First-principles data

## Y2WMoGe2C in Cm, +3% strain along the [001] axis, no transverse cell relaxation
DFT (r2SCAN) results
mean nearest-neighbor separation: 2.355 Å
shortest Ge–neighbor distance in the first coordination shell: 2.587 Å
distance from Ge to its farthest first-shell neighbor: 2.706 Å

## PbAg2GeO4 in I222, at a pressure of 8 GPa
DFT (r2SCAN) results
atomic volume: 13.8 Å³/atom

## VRuFe2 in P4/mmm
DFT (PBEsol) results
N(E) within ~0.2 eV of EF: 1.065 states/eV per atom
mean Fermi speed: 3.722 10⁵ m/s
DOS spin polarization near EF: -22.60 %
largest single-site spin moment (m_max): 1.244 Bohr magnetons
magnetocrystalline anisotropy energy (positive for an easy axis): -0.053 meV per atom
E_MCA/V (easy axis positive): -0.721 MJ/m³

## Hf6InBi in Pm-3, in the Ti6InBi lattice
HSE12s results
N(E) within ~0.2 eV of EF: 0.808 states/eV per atom

## C16H11ClO in P1, +2.25% uniaxial strain along [010]
HISS results
computed bandgap: 3.42 eV

## HfSnPtSe6 in P3m1
r²SCAN+D3(BJ) results
lattice parameter along the a axis: 3.757 Å
lattice parameter c: 17.86 Å
ρ_calc: 7.344 g cm⁻³
mean nearest-neighbor separation: 2.626 Å

## Cu2O in P42/mnm
RPA@r²SCAN results
remark: doubtful: it includes the strain energy of another functional's geometry
formation energy: -0.30 eV/atom
expt.: Cu2O (cuprite, Pn-3m): formation enthalpy -169 kJ/mol (298 K)

## Hf3Pd2In3 in P-62m
rev-vdW-DF2 results
N(E) within ~0.2 eV of EF: 0.684 states/eV per atom

## SnAsTe3 in P21/m
rev-vdW-DF2 results
N(E) within ~0.2 eV of EF: 0.438 states/eV per atom

## RhAg3Cu4 in P2/m
DFT (PBEsol) results
⟨dNN⟩ (Rh site, 12-fold coordination): 2.726 Å

## Au2O in Imma
DFT (r2SCAN) results
remark: doubtful
mean nearest-neighbor separation: 2.091 Å
lattice parameter along the a axis: 7.437 Å
lattice parameter b: 8.611 Å
lattice parameter c: 3.275 Å
⟨dNN⟩ (Au site, 2-fold coordination): 2.107 Å

## Cd5OTe4 in I-4m2
r²SCANh results
computed direct band gap: 1.344 eV

## TaTi4S6Se4 in P3m1, in the TaSn4S6Se4 lattice
r²SCAN+rVV10 results
N(E) within ~0.4 eV of EF: 0.516 states/eV per atom

## HfWV2Si4 in Pmm2
DFT (r2SCAN) results
Debye temperature from elastic wave velocities: 387.1 K

## Sr2As2O2Se3 in C2/m, in the Sr2Sb2O2Se3 lattice
DFT (r2SCAN) results
computed bandgap: 0.98 eV

## Re3Pt5 in Cmmm
DFT (PBEsol) results
N(E) within ~0.4 eV of EF: 1.094 states/eV per atom
G_Hill: 147.8 GPa
Hill Young's modulus EH: 385.6 GPa
highest zone-center phonon frequency of the computed cell: 182.0 cm⁻¹
νH: 0.305
longitudinal acoustic velocity (polycrystalline average): 4.934 km s⁻¹

## KTaO3 in Pm-3m
DFT (r2SCAN) results
atomic volume: 12.8 Å³/atom
expt.: volume 12.69 Å³/atom (298 K, diffraction)

## ZrTi4Co in P4/mmm
TM results
computed bandgap: 0.00 eV

## Cr8Co in I4/mmm, uniaxial strain ∥ [100]: -1.2%
DFT (PBEsol) results
atomic volume: 11.0 Å³/atom

## InGaPSb in P2221
SG4 results
atomic volume: 26.7 Å³/atom

## C11H8BrN3O in P-1, at a pressure of 3 GPa
r²SCAN+rVV10 results
hole effective mass mh* harmonically averaged over directions: 1.854 m_e

## LiEuGe2 in Pnma
PBE+U results
formation energy: -0.55 eV/atom

## Hg4S2SeTe in I-42m
DFT-LDA results
atomic volume: 26.9 Å³/atom

## CaSnCl6 in R-3
DFT-LDA results
elastic stiffness coefficient c33: 54.19 GPa
elastic stiffness coefficient c44: 20.89 GPa
νH: 0.314
longitudinal acoustic velocity (polycrystalline average): 4.202 km s⁻¹
transverse acoustic velocity vT in polycrystalline form: 2.187 km s⁻¹
Debye temperature from elastic wave velocities: 252.6 K

## Pd3Co2In2 in C2/m
DFT (PBEsol) results
atomic volume: 14.9 Å³/atom

## AgSbSe in Pnma
PET-OMat-S (machine-learned potential) results
lowest ω_opt(Γ) (< 0 if imaginary): 14.14 cm⁻¹

## C in C2/m, -1% uniaxial strain along [100]
mBJ results
hole effective mass mh* harmonically averaged over directions: 0.529 m_e
expt.: unstrained C (diamond, Fd-3m): hole mass 0.75 m_e (300 K, density-of-states)

## C8O4Te2 in Pnnm
DD-RSH-CAM results
computed bandgap: 2.44 eV

## Nb6Mo in R-3
DFT (PBEsol) results
N(E) within ~0.2 eV of EF: 1.177 states/eV per atom

## Tl2VSCl5 in I4mm, +1% equibiaxial strain in (001)
HSE12 results
computed bandgap: 2.41 eV

## Co2IrNi3Ga2 in P-4m2
DFT-LDA results
N(E) within ~0.2 eV of EF: 0.853 states/eV per atom
DOS spin polarization near EF: -35.09 %
G_Hill: 89.30 GPa
Hill Young's modulus EH: 238.3 GPa
elastic stiffness coefficient c11: 315.1 GPa
elastic stiffness coefficient c12: 190.7 GPa

## ScRh4In3 in Pmmm, +3% uniaxial strain along [010]
CHGNet 0.3.0 (machine-learned potential) results
energy difference ΔE with respect to the unstrained lattice: 2.478 meV per atom
uniaxial stress σ (positive in tension): 1.566 GPa